DFT results

1. Sn2Ag3Pd3 (No. 25): DFT (PBE) lattice constant a 4.736 Å, lattice constant b 5.927 Å, lattice constant c 5.054 Å, density 10.30 g/cm³, mean distance to the nearest neighbour 2.850 Å, shortest distance from Ag to its first shell of neighbours 2.836 Å
2. Magnéli phase V5O9, +0.8% equibiaxial strain in (001): DFT (PBEsol) lattice constant a 5.482 Å, lattice constant b 7.032 Å, lattice constant c 8.259 Å, density 4.781 g/cm³, mean distance to the nearest neighbour 1.874 Å, shortest distance from V to its first shell of neighbours 1.797 Å [observed: V5O9 (P-1): a = 5.467, b = 7.007 Å (X-ray diffraction, on the paper's own axes)]
3. L12 ScPt3 (Pm-3m): DFT (PBEsol) lattice constant a 3.953 Å, density 16.95 g/cm³, mean distance to the nearest neighbour 2.795 Å [observed: a = 3.958 Å (diffraction)]
4. AuHO2, 2D sheet, uniaxially strained by -0.75% along a shortest lattice vector: DFT (PBE) (remark: doubtful) lattice constant a 3.058 Å
5. rhombohedral FeBiO3, +1% equibiaxial strain in (0001): DFT (PBE) lattice constant a 5.677 Å, lattice constant c 13.92 Å, density 8.025 g/cm³, mean distance to the nearest neighbour 2.030 Å, shortest distance from Bi to its first shell of neighbours 2.303 Å, longest distance from Bi to its first shell of neighbours 2.517 Å [observed: unstrained FeBiO3 (R3c): a = 5.578, c = 13.865 Å (powder XRD), density 8.4 g/cm³]
6. Pt4Pd2GeSi2 (Immm), +3% uniaxial strain along [010]: DFT (r2SCAN) lattice constant a 3.881 Å, lattice constant b 4.080 Å, lattice constant c 18.07 Å, density 13.02 g/cm³, mean distance to the nearest neighbour 2.463 Å, shortest distance from Ge to its first shell of neighbours 2.519 Å
7. RuHfSr2O6 (No. 123): DFT (PBE) lattice constant a 5.722 Å, lattice constant c 4.057 Å, density 6.886 g/cm³, mean distance to the nearest neighbour 2.176 Å, shortest distance from Sr to its first shell of neighbours 2.861 Å, longest distance from Sr to its first shell of neighbours 2.865 Å
8. Zn3CdS2Te2 (No. 35), +2% equibiaxial strain in (010): DFT (r2SCAN) lattice constant a 8.446 Å, lattice constant b 8.255 Å, lattice constant c 5.949 Å, density 5.028 g/cm³, mean distance to the nearest neighbour 2.486 Å, shortest distance from Cd to its first shell of neighbours 2.583 Å
9. V2CN (No. 123), -0.8% equibiaxial strain in (110): DFT (PBE) lattice constant a 2.919 Å, lattice constant c 4.107 Å, density 6.071 g/cm³, mean distance to the nearest neighbour 2.052 Å, shortest distance from N to its first shell of neighbours 2.052 Å, longest distance from N to its first shell of neighbours 2.076 Å
10. GeSi3C3Sn (No. 6), P = 7.5 GPa: DFT-LDA lattice constant a 5.558 Å, lattice constant b 3.251 Å, lattice constant c 5.769 Å, density 4.963 g/cm³, mean distance to the nearest neighbour 1.942 Å, shortest distance from C to its first shell of neighbours 1.842 Å
11. AlYO3 (No. 167), +1.5% equibiaxial strain in (0001): DFT (PBEsol) lattice constant a 5.335 Å, lattice constant c 12.50 Å, density 5.297 g/cm³, mean distance to the nearest neighbour 1.975 Å, shortest distance from O to its first shell of neighbours 1.906 Å, longest distance from O to its first shell of neighbours 1.906 Å [observed: unstrained AlYO3 (Pnma): density 5.37 g/cm³ (298 K, Ce-activated)]
12. Ta2HfC3 (No. 139): DFT (PBEsol) lattice constant a 3.177 Å, lattice constant c 13.46 Å, density 14.09 g/cm³, mean distance to the nearest neighbour 2.228 Å, shortest distance from Hf to its first shell of neighbours 2.247 Å, longest distance from Hf to its first shell of neighbours 2.272 Å
13. PbHfSr2O6 (No. 123), P = 6 GPa: DFT (PBEsol) lattice constant a 5.801 Å, lattice constant c 4.116 Å, density 7.876 g/cm³, mean distance to the nearest neighbour 2.202 Å
14. Fe6LiGe3Si (No. 160): DFT (PBE) lattice constant a 4.993 Å, lattice constant c 19.34 Å, density 7.015 g/cm³, mean distance to the nearest neighbour 2.442 Å, shortest distance from Li to its first shell of neighbours 2.467 Å, longest distance from Li to its first shell of neighbours 2.470 Å
15. HgCdSSe (No. 156): DFT (PBE) lattice constant a 4.314 Å, lattice constant c 7.033 Å, density 6.214 g/cm³, mean distance to the nearest neighbour 2.604 Å
16. GeSi3 (No. 156), P = 1.5 GPa: DFT (r2SCAN) lattice constant a 3.846 Å, lattice constant c 25.45 Å, density 3.196 g/cm³, mean distance to the nearest neighbour 2.360 Å, mean distance from the Ge site to its 4 nearest neighbours 2.384 Å
17. In7Te10 (R32): DFT (PBEsol) lattice constant a 14.86 Å, lattice constant c 18.88 Å, density 5.741 g/cm³, mean distance to the nearest neighbour 2.780 Å, shortest distance from In to its first shell of neighbours 2.742 Å, longest distance from In to its first shell of neighbours 2.864 Å [observed: a = 14.873, c = 18.91 Å (diffraction)]
18. GeSi2 (No. 12), -1.5% equibiaxial strain in (001): DFT (PBEsol) lattice constant a 12.73 Å, lattice constant b 3.849 Å, lattice constant c 5.553 Å, density 3.467 g/cm³, mean distance to the nearest neighbour 2.349 Å, shortest distance from Ge to its first shell of neighbours 2.385 Å
19. Hf6CN5 (No. 12), +1.6% uniaxial strain parallel to [100]: DFT (r2SCAN) lattice constant a 14.22 Å, lattice constant b 3.195 Å, lattice constant c 6.398 Å, density 13.56 g/cm³, mean distance to the nearest neighbour 2.250 Å, shortest distance from Hf to its first shell of neighbours 2.244 Å
20. ZrHf5Sc2N2 (No. 38), -1.5% equibiaxial strain in (100): DFT (PBEsol) lattice constant a 9.607 Å, lattice constant b 3.117 Å, lattice constant c 11.80 Å, density 10.35 g/cm³, mean distance to the nearest neighbour 2.346 Å, shortest distance from Hf to its first shell of neighbours 2.148 Å
21. Mo10Ge3Si3 (No. 42), -1.2% uniaxial strain parallel to [100]: DFT (PBE) lattice constant a 4.903 Å, lattice constant b 13.86 Å, lattice constant c 13.93 Å, density 8.860 g/cm³, mean distance to the nearest neighbour 2.536 Å, shortest distance from Si to its first shell of neighbours 2.538 Å
22. ilmenite SnZnO3, +2% equibiaxial strain in (0001): DFT (PBEsol) lattice constant a 5.422 Å, lattice constant c 13.79 Å, density 6.588 g/cm³, mean distance to the nearest neighbour 2.050 Å, shortest distance from Zn to its first shell of neighbours 2.045 Å, longest distance from Zn to its first shell of neighbours 2.323 Å [observed: unstrained SnZnO3 (ilmenite, R-3): a = 5.284, c = 14.091 Å (powder X-ray diffraction)]
23. Ge3Si13 (Cm), -2% uniaxial strain along [100]: DFT (PBE) lattice constant a 25.11 Å, lattice constant b 3.923 Å, lattice constant c 6.783 Å, density 2.908 g/cm³, mean distance to the nearest neighbour 2.362 Å, shortest distance from Si to its first shell of neighbours 2.346 Å
24. Cd4Hg2STe5 (P3m1), -1% uniaxial strain along [0001]: DFT (PBE) lattice constant a 4.630 Å, lattice constant c 22.36 Å, density 6.082 g/cm³, mean distance to the nearest neighbour 2.789 Å, shortest distance from Cd to its first shell of neighbours 2.558 Å, longest distance from Cd to its first shell of neighbours 2.849 Å
25. Ni2FeMnP2 (No. 31), +2% uniaxial strain parallel to [100]: DFT (PBE) lattice constant a 3.563 Å, lattice constant b 5.613 Å, lattice constant c 6.710 Å, density 7.178 g/cm³, mean distance to the nearest neighbour 2.211 Å, shortest distance from Mn to its first shell of neighbours 2.268 Å
26. AlSc2N3 (No. 164), +1% uniaxial strain parallel to [11-20]: DFT (PBEsol) lattice constant a 3.080 Å, lattice constant c 14.95 Å, density 4.271 g/cm³, mean distance to the nearest neighbour 2.145 Å, shortest distance from N to its first shell of neighbours 2.087 Å, longest distance from N to its first shell of neighbours 2.216 Å
27. RuO2 (No. 136), -2.4% equibiaxial strain in (001): DFT (PBEsol) lattice constant a 4.361 Å, lattice constant c 3.148 Å, density 7.380 g/cm³, mean distance to the nearest neighbour 1.904 Å, shortest distance from Ru to its first shell of neighbours 1.904 Å, longest distance from Ru to its first shell of neighbours 1.967 Å [observed: unstrained RuO2 (rutile, P42/mnm): density 6.97 g/cm³; unstrained RuO2 (tetragonal, P42/mnm): a = 4.49, c = 3.11 Å]
28. O3-CoNaO2 (No. 166): DFT (PBE) lattice constant a 2.928 Å, lattice constant c 15.60 Å, density 4.900 g/cm³, mean distance to the nearest neighbour 2.050 Å, shortest distance from O to its first shell of neighbours 1.953 Å, longest distance from O to its first shell of neighbours 1.953 Å [observed: a = 2.886, c = 15.587 Å (O3-type layered, 300 K, hexagonal setting, synchrotron powder XRD)]
29. P2Se3, 2D sheet, uniaxial ΔL/L_0 = -1% along the in-plane direction orthogonal to a shortest lattice vector: DFT (PBEsol) lattice constant a 4.286 Å, lattice constant b 11.32 Å, mean distance to the nearest neighbour 2.285 Å, height between the outermost atoms 2.765 Å, shortest distance from P to its first shell of neighbours 2.278 Å, longest distance from P to its first shell of neighbours 2.313 Å
30. Sn8AuNi (No. 21), -2% equibiaxial strain in (001): DFT-LDA lattice constant a 6.210 Å, lattice constant b 11.11 Å, lattice constant c 6.440 Å, density 9.008 g/cm³, mean distance to the nearest neighbour 2.671 Å, shortest distance from Ni to its first shell of neighbours 2.643 Å
31. InPd5As (No. 123), +1% equibiaxial strain in (001): DFT (PBE) lattice constant a 4.092 Å, lattice constant c 7.013 Å, density 10.21 g/cm³, mean distance to the nearest neighbour 2.628 Å, shortest distance from As to its first shell of neighbours 2.528 Å, longest distance from As to its first shell of neighbours 2.528 Å [observed: unstrained InPd5As (P4/mmm): a = 3.987, c = 6.985 Å (powder XRD)]
32. Ca2F3Cl (R3m), at 4 GPa: DFT (PBE) lattice constant a 3.826 Å, lattice constant c 23.03 Å, density 2.946 g/cm³, mean distance to the nearest neighbour 2.346 Å, shortest distance from Ca to its first shell of neighbours 2.235 Å, longest distance from Ca to its first shell of neighbours 2.506 Å